crystal  space group  case  experiment  theory  remark  result
monoclinic ScInN₂  C2/m, No. 12  neutral V_{Sc} center (site 1 of 2), supercell of 24 atoms  -  GGA-PBE  doubtful: the moment doesn't fit the electron count, so bands are partly filled on this k-mesh  total spin moment ms of the cell 1.803 Bohr magnetons; maximum local spin moment 0.219 Bohr magnetons
tetragonal HfZrZn  I4mm, No. 107  (110) slab, 9.1 Å slab  -  GGA-PBEsol  -  surface energy σ 1.87 J m-2
Mg2SSe  P3m1  (11-20) surface, 10.4 Å film  -  r2SCAN+D3(BJ)  -  conduction band minimum below the vacuum level 2.97 eV
tetragonal MgO (magnesium oxide)  P4₂/mnm, No. 136  Cu_{Mg} center, 1 out of 16  -  DFT-LDA  -  total spin moment ms of the cell 1 Bohr magnetons; maximum local spin moment 0.595 Bohr magnetons
CsTiF3  Pm-3m  -  -  GGA-PBEsol  -  maximum local spin moment 1.650 Bohr magnetons
orthorhombic CaCdF₄  Pmmn, No. 59  (100) slab, 7.8 Å slab  -  PBE+D3  -  VBM depth below vacuum 7.05 eV
cubic Co (cobalt)  Fm3̄m, No. 225  -  Co (cubic close-packed (fcc), nanocrystalline, Fm-3m): ordered moment = 1.8 μB (film, 21.6 nm, for Co, 300 K, SQUID magnetometry)  GGA-PBE  -  DOS within ~0.4 eV of EF 1.114 states/eV per atom; degree of spin polarisation around EF -65.58 %; maximum local spin moment 1.641 Bohr magnetons
rhombohedral NaBiAsBr  R3m, No. 160  isolated sheet, 1 layer thick  -  DFT-LDA  doubtful: it includes the strain energy of another functional's geometry  enthalpy of formation -0.54 eV per atom
trigonal TaMoN₂  P3̄m1, No. 164  Mn_{Mo} center, 1 out of 9  -  GGA-PBEsol  -  unit-cell parameter a 2.871 Å; c lattice constant 5.706 Å; mean dopant–neighbour distance over the 6 closest atoms 2.176 Å; volumetric strain based on volume per atom -0.257 %
K2Be2AsP  P-6m2  neutral Be-on-As antisite, 24-atom cell  -  GGA-PBEsol  doubtful: the moment doesn't fit the electron count, so bands are partly filled on this k-mesh  total spin moment ms of the cell 0.785 Bohr magnetons; maximum local spin moment 0.064 Bohr magnetons
rhombohedral Al₂PAs  R3m, No. 160  neutral V_{P} center (site 2 of 2), 32-atom supercell, referenced to the pure elements  -  PET-OMat-S (machine-learned potential)  -  E_form 3.95 eV
trigonal Si₆CGe₅  P3m1, No. 156  Sb_{Ge} center (site 1 of 5), 1 out of 15  -  DFT-LDA  -  DOS within ~0.4 eV of EF 0.110 states/eV per atom
monoclinic In₃GaTe₂Se₂  C2, No. 5  (100) slab, 4.1 Å slab  -  r2SCAN meta-GGA  -  calculated Eg (direct) 1.858 eV
hexagonal Ta₅NbN₆  P6̄2m, No. 189  (101̄0) slab, 4.5 Å slab  -  PET-MAD-S 1.6 (machine-learned potential)  -  surface energy σ 3.23 J m-2
rhombohedral InAlO₃  R3c, No. 161  -  -  MACE-MPA-0+D3(BJ) (machine-learned potential)  -  wavenumber of the lowest-lying optical phonon at the Brillouin zone centre (negative if imaginary) 140.2 cm⁻¹
tetragonal Zr₂As₃Se  P4mm, No. 99  -  -  optB88-vdW  -  DOS within ~0.4 eV of EF 0.245 states/eV per atom